DFT results

| Formula | Space group | System | Theory | Remark | Result | measured |
|---|---|---|---|---|---|---|
| ordered Mg<sub>0.5</sub>Zn<sub>0.5</sub>S<sub>0.625</sub>Se<sub>0.375</sub> | R3m | - | PBE | - | electron effective mass 0.18 m_e | - |
| WS<sub>2</sub> | P6<sub>3</sub>/mmc | +1.2% uniaxial strain along [11-20] | PBE+D3(BJ) | - | hole eff. mass (directional harmonic avg.) 0.612 m_e; total energy per atom referenced to zero strain 1.714 meV per atom; uniaxial normal stress (compression negative) 2.761 GPa | WS2 (single layer, P63/mmc): hole mass = 0.39 m_e (monolayer, film, 300 K, parabolic fit of ARPES bands) |
| ordered Ga<sub>0.5</sub>Al<sub>0.5</sub>Sb<sub>0.25</sub>As<sub>0.75</sub> | Amm2 | -0.75% uniaxial strain along [010] | PET-OMat-S (machine-learned potential) | - | atomic volume 25.1 A^3/atom | - |
| TaAs<sub>2</sub> | C2/m | -0.8% biaxial strain in the (010) plane | PW91 | - | atomic volume 18.2 A^3/atom | - |
| ordered YSc<sub>0.75</sub>Ga<sub>0.25</sub>N<sub>2</sub> | P2/m | - | LDA | - | computed band gap 0.15 eV | - |
| Cu<sub>3</sub>ZnO<sub>4</sub> | Cmmm | - | PBE | doubtful | formation energy -0.64 eV per atom | - |
| Li6FeCl8 | Fm-3m | - | PBE | - | atomic volume 18.3 A^3/atom | - |
| ordered Al<sub>0.625</sub>Ga<sub>0.375</sub>N | P-4 | -3.6% biaxial strain in the (100) plane, other dimensions held | PET-OMat-S (machine-learned potential) | - | total energy per atom referenced to zero strain 39.82 meV per atom; mean in-plane stress (negative in compression) -17.29 GPa | - |
| ZrLi | Pm-3m | on the lattice of ZrRu | PBEsol | - | DOS within ~0.2 eV of E<sub>F</sub> 1.006 states/eV per atom; ⟨v<sub>F</sub>⟩ 3.358 10⁵ m/s | - |
| ZnSiN<sub>2</sub> | R3m | +1.6% biaxial strain in the (0001) plane | PBE0@PBE | - | computed E<sub>g</sub>^dir 2.545 eV | - |
| ordered Hf<sub>0.5</sub>Zr<sub>0.5</sub>N | P4/mmm | -3% biaxial strain in the (001) plane, other dimensions held | PBEsol | without LO-TO splitting | highest-frequency Γ mode without LO–TO splitting 607 cm-1 | - |
| CsCl-type LiAu | Pm-3m | - | CHGNet 0.3.0 (machine-learned potential) | - | atomic volume 15.4 A^3/atom | - |